Compound, Symmetry, Functional, Remark, Result, experimental value
Ti3Rh5, Pbam, r²SCAN, -, average interband dielectric loss factor ε″ over the 800–2500 nm band 43, -
Pb3SnTe4, Pmn21, r2SCAN shifted to the HSE06 gap + spin-orbit coupling, -, "calculated blueshift of the absorption onset from the bandgap 0.00 eV; photon energy at which the direct absorption coefficient reaches 10 μm⁻¹ 1.09 eV; linear absorption coefficient (direct transitions, 589 nm) 50 per μm; ideal solar cell efficiency for a 0.5 μm thick absorber with direct absorption only 26.1 %", -
Sr2MgMoO6, C2/m, r²SCAN, -, calculated bandgap 2.56 eV, "Sr2MgMoO6 (I4/m): band gap 2.7 eV (powder, diffuse reflectance)"
Mg2MnPd9, P4/mmm, r²SCAN, "metallic, and in good metals electrons carry most of the heat", "Pugh's ductility index (B/G) 3.29; speed of sound (longitudinal) 4.62 km/s; transverse speed of sound 2.15 km/s; mean sound speed 2.42 km/s; Debye temperature 292 K; κ_ph,min 0.81 W/m·K", -
Ba12Ga3O4, Im-3, r2SCAN+rVV10, -, unscreened plasma frequency 1.69 eV; Fermi velocity v_F (rms) 2.96 ×10⁵ m/s; bulk resistivity × electron mean free path 54.4 ×10⁻¹⁶ Ω m², -
C18H18AuN6NaO2S6, P-1, r2SCAN+rVV10, -, electron effective mass along the b axis 3.7 m0, -
Y3Pd2In2, Cmmm, r²SCAN, -, mean atomic volume 23.8 Å³/atom, -
Hf4Se, I-42d, r²SCAN, -, "resistivity × MFP, worst axis 84.3 ×10⁻¹⁶ Ω m²", -
PdPt4Ag, P4/mmm, r²SCAN, -, nearest-neighbour Ag–Ag distance 2.77 Å; closest Pd–Pt contact distance 2.77 Å; nearest-neighbour Pt–Pt distance 2.77 Å, -
Rb2SrPaSe4, P2/m, r2SCAN+rVV10, -, conduction-band density-of-states effective mass 7.7 m0; conduction-band effective DOS at 300 K 5.3e+20 cm⁻³; spacing of the two lowest conduction bands in the spin channel of the CBM 0.08 eV; hole DOS effective mass 24 m0; N_V (300 K) 2.9e+21 cm⁻³; E(VB) − E(VB−1) in the spin channel of the valence-band maximum 1.45 eV, -
manganic oxide, P-1, r2SCAN+U, -, magnetization M 0.00 μB/atom, -
Mg2Ni3Ir, R-3m, r²SCAN, -, second-order elastic constant C11 249 GPa; second-order elastic constant C12 86.8 GPa; second-order elastic constant C13 107 GPa; second-order elastic constant C33 287 GPa; second-order elastic constant C44 72.3 GPa; second-order elastic constant C14 17.3 GPa, -